MgMnAlH6 (#216)
functional: DFT (r2SCAN)
heat of formation: -0.16 eV/atom

CoMn2O4 (I41/a)
functional: r²SCAN+rVV10
heat of formation: -1.88 eV/atom

strontium orthogermanate (#14)
functional: DFT (r2SCAN)
heat of formation: -2.75 eV/atom

KCoS2 (#15)
functional: DFT (r2SCAN)
heat of formation: -0.82 eV/atom

rubidium peroxide (#141)
functional: DFT (r2SCAN)
heat of formation: -0.99 eV/atom
experiment: Rb2O2 (Immm): formation enthalpy = -472 kJ/mol, or -1.223 eV/atom (298 K)

TlAlI4 (#121)
functional: DFT (PBE)
heat of formation: -0.72 eV/atom

AgSiBO4 (I-4)
functional: DFT (r2SCAN)
heat of formation: -2.23 eV/atom

palladium tetrafluoride (#43)
functional: DFT (r2SCAN)
heat of formation: -1.36 eV/atom

Li3Cr2O5 (#1)
functional: r²SCAN+U
heat of formation: -2.29 eV/atom

MgSnO3 (R32)
functional: r²SCANh
heat of formation: -2.30 eV/atom

EuScNbB6 (#183)
functional: DFT (r2SCAN)
heat of formation: -0.69 eV/atom

anatase titania
functional: r²SCAN+U
heat of formation: -3.30 eV/atom
experiment: formation enthalpy = -938.7 kJ/mol (298 K, NIST-JANAF thermochemical tables)